Calculated properties

Formula, Space group, Case, Method, Remark, Result, lab value
PtRb2Ge2, "P-3m1, trigonal", -, LDA, doubtful: the cell is unstable against strain in DFT, elastic stiffness c11 16.96 GPa; elastic stiffness c12 16.60 GPa; elastic stiffness c13 3.56 GPa; elastic stiffness c33 220.0 GPa; elastic stiffness c44 -2.53 GPa, -
Sc2BeP2S, "P-6m2, hexagonal", -, PET-OMat-S (machine-learned potential), doubtful: the cell is unstable against strain in DFT, elastic stiffness c11 88.25 GPa; elastic stiffness c12 44.93 GPa; elastic stiffness c13 46.73 GPa; elastic stiffness c33 187.1 GPa; elastic stiffness c44 -19.56 GPa, -
face-centered cubic Mo, -, -, PBEsol, doubtful: the cell is unstable against strain in DFT, elastic stiffness c11 123.2 GPa; elastic stiffness c12 320.3 GPa; elastic stiffness c44 -7.03 GPa, -
SnRb4S4, "P-43m, cubic", on the lattice of Cs4SnS4, PBE, -, elastic stiffness c11 5.42 GPa; elastic stiffness c12 3.31 GPa; elastic stiffness c44 -4.73 GPa, -
ordered Cd0.5Hg0.5Cl2, "P-4m2, tetragonal", -, PET-OMat-S+D3(BJ) (machine-learned potential), -, elastic stiffness c11 49.07 GPa; elastic stiffness c12 32.55 GPa; elastic stiffness c13 20.17 GPa; elastic stiffness c33 19.50 GPa; elastic stiffness c44 -0.67 GPa, -
PbHgS2, P-4m2, -, PET-OMat-S (machine-learned potential), doubtful: the cell is unstable against strain in DFT, elastic stiffness c11 51.70 GPa; elastic stiffness c12 31.61 GPa; elastic stiffness c13 37.84 GPa; elastic stiffness c33 49.33 GPa; elastic stiffness c44 -13.40 GPa, -
Cu2O, "Pn-3m, cubic", -, AM05, -, elastic stiffness c11 128.3 GPa; elastic stiffness c12 123.0 GPa; elastic stiffness c44 -5.12 GPa, "C11 121 GPa (cuprite, simple cubic, quoted earlier experiment), C12 105 GPa (cuprite, simple cubic, quoted earlier experiment), C44 12.1 GPa (pulse-echo)"
Na2O, Pn-3m, -, LDA, -, elastic stiffness c11 30.98 GPa; elastic stiffness c12 39.60 GPa; elastic stiffness c44 14.47 GPa, -
HfGeO4, "P-4m2, tetragonal", -, PBE, doubtful: the cell is unstable against strain in DFT, elastic stiffness c11 238.9 GPa; elastic stiffness c12 259.6 GPa; elastic stiffness c13 72.78 GPa; elastic stiffness c33 179.0 GPa; elastic stiffness c44 -665.5 GPa, -
Nb2Mg, "P6_3/mmc, hexagonal", -, MACE-MPA-0 (machine-learned potential), -, elastic stiffness c11 125.3 GPa; elastic stiffness c12 147.1 GPa; elastic stiffness c13 66.65 GPa; elastic stiffness c33 279.2 GPa; elastic stiffness c44 26.61 GPa, -
Au, Im-3m, -, EAM (force field), -, elastic stiffness c11 148.7 GPa; elastic stiffness c12 156.7 GPa; elastic stiffness c44 53.32 GPa, -
B2 TiPt, -, -, MACE-MPA-0 (machine-learned potential), -, elastic stiffness c11 93.48 GPa; elastic stiffness c12 162.8 GPa; elastic stiffness c44 51.93 GPa, -
AlBiSe2Te, "R3m, rhombohedral", -, PET-MAD-S 1.6+D3(BJ) (machine-learned potential), -, elastic stiffness c11 47.86 GPa; elastic stiffness c12 67.19 GPa; elastic stiffness c13 17.28 GPa; elastic stiffness c33 30.18 GPa; elastic stiffness c44 5.63 GPa, -
Al2In2BN5, "R3m, rhombohedral", -, PET-MAD-S 1.6 (machine-learned potential), -, elastic stiffness c11 -1465 GPa; elastic stiffness c12 1859 GPa; elastic stiffness c13 105.2 GPa; elastic stiffness c33 447.6 GPa; elastic stiffness c44 -26.95 GPa, -
Pt4NiCo3, "Im-3m, cubic", -, PET-OMat-S (machine-learned potential), -, elastic stiffness c11 102.5 GPa; elastic stiffness c12 232.1 GPa; elastic stiffness c44 127.1 GPa, -
In4BAsSb4, "R-3m, rhombohedral", -, PET-OMAD-S (machine-learned potential), -, elastic stiffness c11 67.48 GPa; elastic stiffness c12 56.09 GPa; elastic stiffness c13 50.73 GPa; elastic stiffness c33 72.89 GPa; elastic stiffness c44 31.95 GPa, -